DFT results

According to r2SCAN+U, ZnCoSi2O6 in C2/c has a crystal density of 4.16 g/cm³ and a formation energy ΔE_cp relative to the most competing phases of 12 meV/atom.
At the DFT-HSE06 level, gamma-dicalcium silicate in No. 62 shows a computed minimum direct band gap of 6.06 eV.
At the DFT-r2SCAN level, NiAs-type manganese selenide shows a shear elastic modulus of 33 GPa and an elastic modulus of 86 GPa.
At the r2SCAN+U level, LiFeO2 in Pna21 shows a largest site-resolved magnetic moment of 3.71 μ_B, a magnetization of 0.00 T and an energy gain of the FM state over the most stable alternative spin configuration of -252 meV per magnetic atom. Experiment gives LiFeO2 (tetragonal, I41/amd) an ordered moment of 4.5 μB (for Fe, 77 K).
At the DFT-r2SCAN level, Co2Sc in No. 227 (non-spin-polarized) shows a V/N of 13 Å³ per atom. In experiments on Co2Sc (Fd-3m), the volume is 13.63 Å³/atom (diffraction).
At the DFT-r2SCAN level, the Ir3Sc4(11-20) surface in No. 148 shows a WF of 3.1 eV.
According to DFT-r2SCAN, TiV3 in No. 225 has a ΔE_f of 0.0 eV per atom.
According to DFT-r2SCAN, praseodymium monosilicide (PrSi) in No. 62 has a ΔE_f of -0.8 eV per atom.
At the r2SCAN+rVV10 level, 2H-tin disulfide shows a bulk modulus B of 36 GPa. When SnS2 (P-3m1) is measured, the bulk modulus is 29 GPa (berndtite, single crystal, linear P-V fit to 5 GPa, static compression).
At the diffusion Monte Carlo on cohesion (with LDA's fixed nodes, against r2SCAN+rVV10) level, P2S6Sr2 in No. 14 shows a change in cohesive energy on going from DFT to diffusion QMC of -0.17 eV per atom.
At the DFT-r2SCAN level, the (210) surface of WIr2 in Pnma shows a surface energy per unit area of 3.4 J m⁻².
At the DFT-r2SCAN level, CrN2Y in No. 62 shows a V/N of 12 Å³ per atom.